Computed values

| Crystal | Symmetry | System | Functional | Volume per atom [Å3/atom] | expt. |
|---|---|---|---|---|---|
| Ta2Co2AlP | I-42d | - | HSE06 hybrid DFT | 14.5 | - |
| ordered Zn0.4Hg0.6Te | No. 119 | - | PET-OMat-S+D3(BJ) (machine-learned potential) | 32.2 | - |
| Al1 N1 Zr3 | No. 63 | uniaxial strain ∥ [001]: +3% | HSE06 hybrid DFT | 17.6 | - |
| Ni2In-type SrF2 | P63/mmc | at 12 GPa | PET-OMat-S (machine-learned potential) | 12.8 | SrF2 (Fm-3m) at ambient pressure: volume 16.26 Å³/atom (diffraction) |
| W3S2Se2Te2 | P3m1 | at 1.5 GPa | rev-vdW-DF2 | 21.1 | - |
| Ge1 Zr1 | No. 194 | NiAs-type before relaxation | PET-OMAD-S (machine-learned potential) | 20.7 | - |
| C8H6N2O2S4 | P-1 | - | BEEF-vdW | 14.0 | volume 12.81 Å³/atom (298 K, diffraction) |
| Ge2 V1 | No. 180 | - | MACE-MPA-0 (machine-learned potential) | 14.6 | - |
| Ba1 Hg4 Sr2 | No. 71 | - | DFT (PBEsol) | 31.6 | - |
| ordered Hf1.5Zr0.5CS | No. 187 | ordered, space group P-6m2, 15% unlike pairs | r2SCAN meta-GGA | 15.0 | - |
| Cl6 Cs2 Na1 Ti1 | No. 225 | P = 1.5 GPa | r2SCAN meta-GGA | 26.7 | - |
| Al3 Ru5 | No. 65 | - | DFT (PBEsol) | 13.4 | - |